Mg1 S3 Se3 Zn5 in P3m1, trigonal was studied in evGW0@PBEsol, where its calculated bandgap equals 2.97 eV. Ca1 Sn3 Te4 in Pm-3m, cubic was studied in DFT (LDA), where its calculated bandgap equals 0.00 eV. Within LDA (VWN), Al1 As3 Ga2 in P3m1, trigonal (at 4 GPa) is found to have a calculated bandgap of 0.89 eV. Within DFT-HSE06, Cu2HgSnSTe3 in Cm (at 3 GPa) (remark: doubtful) is found to have a calculated bandgap of 0.57 eV. Al3 As1 Ga3 N5 in P3m1, trigonal was studied in DFT-HSE06, where its calculated bandgap equals 0.00 eV. Within HSEsol, Cu1 Ir1 La1 in Imma, orthorhombic is found to have a calculated bandgap of 0.00 eV. Sr4PBiO in I4mm was studied in DFT-HSE06, where its calculated bandgap equals 1.71 eV. sodium antimony disulfide in Pm, monoclinic was studied in AK13, where its calculated bandgap equals 0.45 eV. Measurements on NaSbS2 (monoclinic, C2/c) find a band gap of 1.73 eV (powder, 300 K, UV-Vis diffuse reflectance).